First-principles data

beryllium strontium arsenide Be2SrAs2 (P-3m1, #164) by PET-MAD-S 1.6 (machine-learned potential) → ΔE_f -0.73 eV per atom
indium gallium aluminum arsenide InGa2Al3As6 (Pmm2, #25) by PBEsol → minimum optical phonon frequency ω_min at the Γ point (imaginary modes negative) 49.69 1/cm, directionally averaged lattice thermal conductivity κ_L at 300 K 17.84 W/m-K, average κ_L at 300 K (isotopically pure) 17.93 W/m-K
ordered Hf0.5Zr0.5TaGe (I4mm, #107) by PET-OMAD-S (machine-learned potential) → minimum optical phonon frequency ω_min at the Γ point (imaginary modes negative) 92.54 1/cm
InSbS4 (P2/m, #10), -0.5% [010] uniaxial strain by r2SCAN+D3(BJ) (remark: without LO-TO splitting) → maximum zone-center phonon frequency (no LO-TO splitting) 345 1/cm
InGa3Al2P2As4 (P1, #1) by r²SCAN → one-third of the trace of the high-frequency dielectric tensor 9.773, direction-averaged n(0) 3.126
strontium calcium gold arsenide SrCaAuAs (F-43m, #216) by r²SCAN (remark: without LO-TO splitting) → maximum zone-center phonon frequency (no LO-TO splitting) 158 1/cm
α-Li2O, shear strain of +4.5% between the [001] and [110] directions by PET-OMat-S+D3(BJ) (machine-learned potential) → strain energy 3.415 meV/atom, shearing stress (τ) 3.173 GPa
magnesium tin telluride MgSnTe2 (R-3m, #166) by HSE12s → calculated E_gap 0.00 eV
β-cristobalite-type GeO2 (I-42d, #122), +2.4% [001] uniaxial strain by DD-RSH-CAM → calculated E_gap 8.63 eV; vs experiment: unstrained GeO2 (rutile, P42/mnm): band gap = 4.68 eV (10 K, optical absorption)
Al6PAs5 (C222, #21) by PBEsol → ΔE_f -0.46 eV per atom
ReTiB2 (Amm2) by PET-OMat-S (machine-learned potential) (remark: without LO-TO splitting) → maximum zone-center phonon frequency (no LO-TO splitting) 684 1/cm
yttrium silicide Y5Si (C2/m, #12) by PET-OMat-S (machine-learned potential) (remark: without LO-TO splitting) → maximum zone-center phonon frequency (no LO-TO splitting) 322 1/cm